Computed values

Formula  Symmetry  System  experiment  Method  Remark  Result
Mo1 Se3  Imma, #74  -  -  vdW-DF-C09  -  electronic DOS in a window of about ±0.4 eV centered on the Fermi energy 0.634 states/eV per atom
Co2 Nb1  P6422, #181  at a pressure of 4.5 GPa  Co2 Nb1 (Fd-3m) at ambient pressure: volume = 12.95 Å³/atom (diffraction)  DFT (PBE)  -  cell volume per atom 13 Å³ per atom
rock-salt HgS  Fm-3m, #225  in the unit cell of CdS  -  DFT (PBEsol)  -  average nearest-neighbour interatomic distance 2.703 Å; average of the 6 shortest interatomic distances from the Hg site 2.703 Å
Ni3 Sb2 Sn2  C2/m, #12  [001] axis strained uniaxially by +1.5%  -  DFT-LDA  -  longest Ni–X distance (X = first-shell neighbor) 2.822 Å; mean transverse strain ε_trans -0.497 %
zinc-blende AlN  -  -  band gap = 5.4 eV (zincblende, 0 K)  GW (G0W0@PBE)  -  calculated band gap 4.6 eV
Ag2 Cu3  R-3m, #166  -  -  DFT-LDA  -  electronic DOS in a window of about ±0.2 eV centered on the Fermi energy 0.288 states/eV per atom
F3 La1  Pnma, #62  [100] axis strained uniaxially by +0.5%  -  DFT (PBEsol)  doubtful: the result may have an error that comes from the set-up or the analysis  directionally averaged hole effective mass (harmonic mean) 7.468 m0
C1 N4 Ti4 V1  R3m, #160  +1.5% biaxial strain parallel to (0001), zero out-of-plane strain  -  DFT (PBE)  -  average nearest-neighbour interatomic distance 2.131 Å; shortest bond length from N to its first coordination sphere 2.110 Å; longest N–X distance (X = first-shell neighbor) 2.171 Å